Computed values

r²SCAN+rVV10 run on Rb₆OSe₂ in P-3m1 finished: magnetic moment = 0.0 μ_B/atom
GGA-PBEsol run on LiBCl₄ in I-4 finished: wavenumber of the most intense Raman band in the region above 50 cm⁻¹ = 399 cm⁻¹, differential Raman cross-section per unit volume of the most intense peak above 50 cm⁻¹ = 60.4 10⁻⁹ per cm and steradian, differential Raman cross-section per unit volume summed over all non-LO lines above 50 cm⁻¹ = 167.8 10⁻⁹ per cm and steradian, area of the most intense Raman band as a percentage of the total spectral area = 36 %, highest Γ-point phonon frequency without LO–TO splitting = 672 cm⁻¹
r²SCAN+D4 run on hexagonal GeSb4Te7 in P-3m1 finished: density = 6.30 g/cc, formation energy ΔEcp relative to the most competing phases = -1 meV/atom; vs expt.: density = 6.503 g/cm³ (trigonal, calculated from lattice parameters)
r²SCAN+rVV10 run on K2Pb2O3 in I213 finished: formation energy = -1.4 eV/atom
PBEsol, for the best-conducting or the mean polarisation run on LiMgIn in I4mm, wavelength: 800, thickness: 10 finished: Epl of the lowest plasmon mode (best-conducting or average polarization) = 10.95 eV
r²SCAN+rVV10 run on Rb2KSbCl6 in Fm-3m finished: cell volume per atom = 34 Å³/atom
r²SCAN run on Li₂In₃ in P4/m finished: cell volume per atom = 21 Å³/atom
r²SCAN run on gamma-tellurium(IV) oxide finished: me* = 0.79 mₑ
r²SCAN+rVV10 run on silver indium disulfide (AgInS₂) in R-3m finished: cell volume per atom = 20 Å³/atom; vs expt.: volume = 19.76 Å³/atom (diffraction)
r²SCAN run on RhBeB in Pmn21 finished: density = 6.92 g/cc, formation energy ΔEcp relative to the most competing phases = 165 meV/atom, energy of cohesion = 5.44 eV/atom, D(EF) = 0.03 per eV per atom
r²SCAN with spin-orbit coupling run on Na₂AuBi in Cmcm finished: signed inversion gap at the r2SCAN level (positive if normal, negative if inverted) = 0.34 eV
r²SCAN+rVV10 run on chalcopyrite silver gallium disulfide finished: magnetic moment = 0.0 μ_B/atom